DFT results

[DFT-r2SCAN] ReO3-type WO3: formation energy = -2.3 eV per atom; vs lab value: formation enthalpy = -843 kJ/mol, or -2.18 eV/atom (ReO3 type)
[DFT-PBE] PdAu3Sn (space group P3m1): formation energy = -0.1 eV per atom
[DFT-PBE] cubic PbTiO3 (space group Pm-3m, #221), started as Pm-3m: formation energy = -2.3 eV per atom; vs lab value: PbTiO3 (P4mm): formation enthalpy = -1191 kJ/mol (single crystal, 298 K, Knudsen effusion mass spectrometry with DSC heat capacities)
[DFT (LDA)] PbBe2Ge2 (space group P4/nmm): formation energy = 0.3 eV per atom
[PBE+D3(BJ)] InB2Sb3 (space group P-6m2, #187): formation energy = 0.6 eV per atom
[DFT-PBEsol] Cu2TiPd (space group P4/mmm, #123): formation energy = -0.1 eV per atom
[PBE+D3(BJ)] Al4Te2SeS (space group P3m1, #156): formation energy = -0.5 eV per atom
[DFT (LDA)] ZrSiGe2 (space group P3m1, #156) (remark: doubtful: it includes the strain energy of another functional's geometry): formation energy = -0.1 eV per atom